[DFT-r2SCAN] GaAlN2 (P3m1): electronic permittivity = 4.76, lowest optical vibration at Γ = 191 cm⁻¹, highest vibration at Γ, with the longitudinal shift = 836 cm⁻¹, mean frequency of the polar vibrations = 589 cm⁻¹; vs measured: Al0.5Ga0.5N (alloy, P63mc): electronic permittivity = 4.4 (film, in the basal plane, infrared ellipsometry)
[DFT-r2SCAN] BaBAsO5 (P3121): electronic permittivity = 2.94, lowest optical vibration at Γ = 55 cm⁻¹, highest vibration at Γ, with the longitudinal shift = 1120 cm⁻¹
[r²SCANh] orthorhombic barium metaniobate (C2221): electronic permittivity = 4.60, lowest optical vibration at Γ = 43 cm⁻¹, highest vibration at Γ, with the longitudinal shift = 921 cm⁻¹
[DFT-HSE06] rhombohedral LaAlO3 (R-3c): electronic permittivity = 4.17, lowest optical vibration at Γ = 43 cm⁻¹, highest vibration at Γ, with the longitudinal shift = 771 cm⁻¹; vs measured: electronic permittivity = 4.51 (perovskite, single crystal, FTIR reflectivity with factorized TO-LO fit)
[DFT-r2SCAN] Cs3Tl(SO4)2 (Pmn21): electronic permittivity = 2.65, highest vibration at Γ, with the longitudinal shift = 1155 cm⁻¹
[HSE06+D3] GaAlSb2 (R3m): electronic permittivity = 11.38, lowest optical vibration at Γ = 47 cm⁻¹, highest vibration at Γ, with the longitudinal shift = 350 cm⁻¹
[DFT-r2SCAN] dolomite-type SrSn(BO3)2: electronic permittivity = 3.01, lowest optical vibration at Γ = 120 cm⁻¹, highest vibration at Γ, with the longitudinal shift = 1392 cm⁻¹
[DFT-r2SCAN] Na2H4TeO6 (disodium tetrahydrogen orthotellurate) (C2/c): electronic permittivity = 2.60
[r²SCANh] PbTi2O6 (C2/m): electronic permittivity = 5.84, lowest optical vibration at Γ = 104 cm⁻¹, highest vibration at Γ, with the longitudinal shift = 838 cm⁻¹
[DFT-r2SCAN] Y3GaS6 (Cmc21): electronic permittivity = 5.94, lowest optical vibration at Γ = 83 cm⁻¹, highest vibration at Γ, with the longitudinal shift = 386 cm⁻¹, mean frequency of the polar vibrations = 196 cm⁻¹
[PBE0] TlAlF4 (thallium tetrafluoroaluminate) (C2/c): electronic permittivity = 2.62, lowest optical vibration at Γ = 16 cm⁻¹, highest vibration at Γ, with the longitudinal shift = 763 cm⁻¹
[DFT-HSE06] Ruddlesden–Popper Sr4Ti3O10: electronic permittivity = 4.65, lowest optical vibration at Γ = 18 cm⁻¹, highest vibration at Γ, with the longitudinal shift = 761 cm⁻¹; vs measured: electronic permittivity = 4.7 (powder, infrared reflectivity fit)
[DFT-r2SCAN] stannite Cu2ZnSiTe4: electronic permittivity = 11.11
[HSEsol] MgCdSe2 (Pna21): electronic permittivity = 5.07, lowest optical vibration at Γ = 41 cm⁻¹, highest vibration at Γ, with the longitudinal shift = 319 cm⁻¹
[DFT-HSE06] Sr3W2O9 (R-3c): electronic permittivity = 4.12, lowest optical vibration at Γ = -59 cm⁻¹, highest vibration at Γ, with the longitudinal shift = 918 cm⁻¹
[DFT-r2SCAN] Cu2B2Se3S (C2): electronic permittivity = 8.61, lowest optical vibration at Γ = 78 cm⁻¹, highest vibration at Γ, with the longitudinal shift = 631 cm⁻¹
[r²SCANh] Rb4NaTa5O15 (Pm): electronic permittivity = 4.53, lowest optical vibration at Γ = -22 cm⁻¹, highest vibration at Γ, with the longitudinal shift = 903 cm⁻¹
[HSE06, on the structure from r²SCAN+U+rVV10] LuMoO4 (C2/c): electronic permittivity = 4.81
[DFT-r2SCAN] Cd2Nb2O7 (cadmium niobate) (Fd-3m): electronic permittivity = 5.84, lowest optical vibration at Γ = -104 cm⁻¹, highest vibration at Γ, with the longitudinal shift = 889 cm⁻¹
[DFT-r2SCAN] YCu3Se3 (R-3): electronic permittivity = 9.83, lowest optical vibration at Γ = 52 cm⁻¹, highest vibration at Γ, with the longitudinal shift = 229 cm⁻¹, mean frequency of the polar vibrations = 137 cm⁻¹
[DFT-r2SCAN] Ag2MgSiS4 (I-42m): electronic permittivity = 5.31
[DFT-HSE06] beta-magnesium molybdate (C2/m): electronic permittivity = 3.03, lowest optical vibration at Γ = 51 cm⁻¹, highest vibration at Γ, with the longitudinal shift = 1052 cm⁻¹
[DFT-r2SCAN] Cd(C5H3O2N2)(N3) (P21/c): electronic permittivity = 2.91
[r²SCANh] Li3TaO4 (trilithium tantalate) (P2/c): electronic permittivity = 3.46, lowest optical vibration at Γ = 84 cm⁻¹, highest vibration at Γ, with the longitudinal shift = 843 cm⁻¹